Calculated properties

Formula & Space group & System & lab value & Functional & Remark & Result \\
\hline
ordered Mg0.5Zn0.5SnO3 & Cm, #8 & - & - & rigid-ion Morse (force field) & - & G_Hill 36.58 GPa; VRH Young's modulus 96.79 GPa; ν (Hill average) 0.323; longitudinal sound speed in the polycrystalline material 4.887 km s⁻¹; shear sound speed (polycrystalline) 2.499 km s⁻¹; Debye temperature from elastic constants 364.1 K \\
B5P3As2 & R3m & +1% biaxial strain in the (0001) plane & - & PBE0 & - & theoretical electronic band gap 2.44 eV \\
NbO2 (niobium(IV) oxide) & I4_1/amd, #141 & at 9 GPa & NbO2 (I41/a) at ambient pressure: volume 11.72 Å³/atom (diffraction) & PBE & - & mean atomic volume 11.5 Å3/atom \\
Fe2Pt3Ni3 & P-4m2 & - & - & r2SCAN & - & magnetization M 1.28 Bohr magnetons per atom \\
Ti4Co7Ge6 & Im-3m & - & - & PBEsol & - & density 7.960 g/cm3; ⟨d_NN⟩ 2.439 Å; a-axis length 7.570 Å; average of the 12 shortest interatomic distances from the Ti site 2.697 Å \\
SnSeTe & P-6m2 & - & - & PET-OMat-S (machine-learned potential) & doubtful: it includes the strain energy of another functional's geometry & formation energy from the elements -0.06 eV per atom \\
ZnNiMn2 & P4/mmm, #123 & +2% uniaxial strain along [100] & - & PBE & - & mean atomic volume 13.2 Å3/atom \\
PbAs2O6 & P-31m, #162 & - & - & MACE-MPA-0 (machine-learned potential) & - & G_Hill 52.52 GPa; VRH Young's modulus 134.9 GPa; elastic stiffness c11 236.1 GPa; elastic stiffness c12 93.53 GPa; elastic stiffness c13 48.01 GPa; elastic stiffness c33 136.3 GPa \\
fluorite-type nickel disilicide & - & -1.2% biaxial strain in the (001) plane & - & PBE & without LO-TO splitting & highest optical phonon frequency at Γ 328 cm^-1 \\
KBiRu2O6 & Imm2 & -4.5% uniaxial strain along [001] & - & PBEsol & - & mean atomic volume 11.8 Å3/atom \\
ordered ZnSn0.5Ge0.5O3 & R3, #146 & +1.5% biaxial strain in the (0001) plane & - & r2SCAN & - & lattice strain Δd/d_0 of the (0001) planes -1.154 % \\
AlSb (aluminium antimonide) & R-3m, #166 & at 8 GPa & AlSb (F-43m) at ambient pressure: density 4.26 g/cm³ (300 K) & r2SCAN & - & density 6.087 g/cm3; volumetric strain -10.16 % \\
SnMoS4 & - & atomically thin sheet & - & HSE03 & - & theoretical electronic band gap 0.00 eV \\
ordered Ge0.25Si0.75O2 & C2, #5 & - & - & PBE & - & theoretical direct gap E_g,dir 4.511 eV \\
Ca4RbAsO3 & P-6m2, #187 & +1.6% uniaxial strain along [0001] & - & PBE & - & mean ε_trans -0.147 % \\
Al6PAs3Sb2 & P3m1, #156 & - & - & PBEsol & - & theoretical direct gap E_g,dir 0.332 eV \\